Calculations on AsKO6Te (#163) (spin polarization neglected) with r²SCAN yield a calculated least direct gap of 3.96 eV.
With r²SCAN+rVV10, we obtain for CN2Zn (#122) a largest acousto-optic figure of merit for longitudinal sound of 3.43 10⁻¹⁵ s³/kg, a largest Brillouin figure n⁷p²/ρv of 174 10⁻⁹ m² s/kg, a change of the mean refractive index with pressure of 8.89 10⁻³ per GPa and a largest stress-optic coefficient of 17.2 per TPa.
Calculations on C4Hf5N (#12) with Meep, on r²SCAN yield a wire-grid extinction ratio at 365 nm of 21.8 dB and a wire-grid transmittance at 365 nm of 67 %.
Calculations on Fe2O5Te (#14) with Boltzmann equation in the hybrid HSE06 (remark: without scattering by spins) yield a ratio of the best direction's lattice thermal conductivity to the worst's at 300 K by the Boltzmann equation in HSE06 of 1.13, a lattice thermal conductivity in its worst direction at 300 K by the Boltzmann equation in HSE06 of 3.75 W/(m K), a mean lattice thermal conductivity at 300 K by the Boltzmann equation in HSE06 of 4.02 W/(m K) and a mean lattice thermal conductivity in HSE06 at 300 K in grains of 20 nm of 1.79 W/(m K).
With r²SCAN, we obtain for N5Sc4Zr (#71) a density of 4.93 g/cm³, an energy above competing phases of 4 meV/atom, a cohesive energy of 6.74 eV/atom and a states at Fermi level of 0.14 per eV per atom.
Calculations on the (103) surface of MgGeAs2 (I-42d) with r²SCAN+rVV10 yield a surface energy of 0.86 J/m².
With r²SCAN, we obtain for SiV2 (#62) a bulk modulus of 140 GPa.
Calculations on AuNi2O6Te (#1) with r²SCAN+U yield a bulk modulus of 143 GPa.
With r²SCAN+U+rVV10, we obtain for Ba2CoGe2O7 (#113) a net moment of 0.00 μB per atom. In the lab, it shows a saturation moment per atom of 0.275 μB (in a saturating field, in the basal plane, 4 K, magnetization).
With r²SCAN+U, we obtain for CaNb4O12V (#1) a volume of 12.8 Å³ per atom.
With HSE06, we obtain for CrO6PdTi (#102) a calculated least direct gap of 1.95 eV and a calculated band gap with spin-orbit coupling of 1.94 eV.
With HSE06, we obtain for ordered Sn0.125Si0.875 (#215) a calculated band gap of 0.71 eV.
With r²SCAN+U, we obtain for NiO3Ta (#2) a calculated least direct gap of 0.76 eV.
Calculations on P6Sn2Sr5 (#55) with an independent-particle absorption spectrum (r²SCAN, shifted to r²SCAN+rVV10's gap) yield a calculated height of the onset of absorption above the band gap of 0.33 eV.
Calculations on Mg3O8V2 (#64) with HSE06, on the structure from r²SCAN, of the electrons alone, at long wavelengths yield a birefringence in HSE06 of 0.014 and a refractive index in HSE06 of 1.854.
With r²SCAN+rVV10, we obtain for Hg2TeY(151) surface (#63) a work function of 3.39 eV.